## AuI (F-43m, #216)
r2SCAN+rVV10 results
volume: 32.9 Å³/atom
expt.: AuI (P42/ncm): volume = 32.48 Å³/atom (diffraction)

## Cd$_3$Sn (Pm-3m, #221)
r2SCAN+rVV10 results
volume: 22.9 Å³/atom

## Ti$_2$MoC$_3$ (P6$_3$/mmc, #194)
r2SCAN meta-GGA results
volume: 10.1 Å³/atom

## NaGa3N3H (P3m1)
HSE06 hybrid DFT results
volume: 11.7 Å³/atom

## Lu$_3$GeS$_2$ (Immm, #71)
r2SCAN meta-GGA results
volume: 20.9 Å³/atom

## InCl3 (C2/m)
r2SCAN meta-GGA results
volume: 28.1 Å³/atom

## NiAs-type BeTe
r2SCAN meta-GGA results
volume: 19.4 Å³/atom

## K$_2$Cu$_3$(SeO$_3$)$_4$ (P-1, #2)
r2SCAN+U results
volume: 14.4 Å³/atom